| crystal | space group | case | method | remark | cell volume per atom [Å3/atom] | experiment |
|---|---|---|---|---|---|---|
| B$_4$Hf$_3$ | Immm | at 10 GPa | DFT-PBEsol | - | 11 | - |
| ReSTe | F$\bar{4}$3m | +1% (111) biaxial strain | DFT-r2SCAN | - | 22 | unstrained ReSTe (F-43m): volume = 21.11 Å³/atom (296 K, diffraction) |
| Sc2Rh4Zn2B | I4/mmm | - | r²SCAN+SOC | - | 14 | - |
| Cd$_2$In$_3$NbZn | C2/m | - | DFT-r2SCAN | - | 22 | - |
| In$_4$NPSb$_2$ | R3m | -1.5% (0001) biaxial strain | DFT-PBEsol | - | 26 | - |
| Y5CoAg4 | P4/mmm | - | DFT-PBEsol | - | 22 | - |
| MoN | Pnma | uniaxial strain ε = -0.8% along [001] | DFT-PBEsol | - | 10 | unstrained MoN (P63mc): volume = 10.01 Å³/atom (diffraction) |
| ordered Sb$_2$Se$_{0.5}$Te$_{2.5}$ | Imm2 | - | DFT-r2SCAN | - | 31 | - |
| CuNCO | P21/m | -1.5% biaxial strain in the (001) plane | HSE06+D3 | - | 14 | - |
| AgNi$_4$Se$_8$ | F$\bar{4}$3m | - | DFT-r2SCAN | - | 20 | - |
| Ga$_2$Os | Fddd | - | PET-OMAD-S (machine-learned potential) | - | 14 | - |
| CoMn | P4/mmm | - | DFT-PBEsol | not the ground state | 10 | - |
| AgPdRhZr | Pmmm | - | DFT-r2SCAN | - | 16 | - |
| NbS | Fm-3m | - | PET-MAD-S 1.6 (machine-learned potential) | - | 16 | NbS (P-6m2): volume = 15.55 Å³/atom (diffraction) |
| CsGdS$_2$ | P6$_3$/mmc | - | SOGGA | - | 28 | volume = 29.35 Å³/atom (293 K, diffraction) |
| C$_5$Ti$_2$WZr$_2$ | R$\bar{3}$m | at 12 GPa | DFT-HSE06 | - | 11 | - |